DFT-LDA gives Ca2InSbO6 [C2/m, monoclinic] (+1.6% biaxial strain in the (100) plane) a theoretical smallest direct gap of 2.256 eV. Measurements on unstrained Ca2InSbO6 (P21/c) find a band gap of 4.5 eV (powder, diffuse reflectance).
DFT-LDA gives MgAl2Te4 [P-42m, tetragonal] (on the lattice of MgGa2Te4) a theoretical smallest direct gap of 1.479 eV.
SOGGA11-X predicts that GaAl2P3 [I-4m2, tetragonal] (-1.2% uniaxial strain along [001]) (remark: doubtful: the pseudopotential, basis or grid may have caused an error) has a theoretical smallest direct gap of 4.211 eV.
HISS gives ordered Mg0.5Zn0.5Te [I-42d, tetragonal] a theoretical smallest direct gap of 3.143 eV.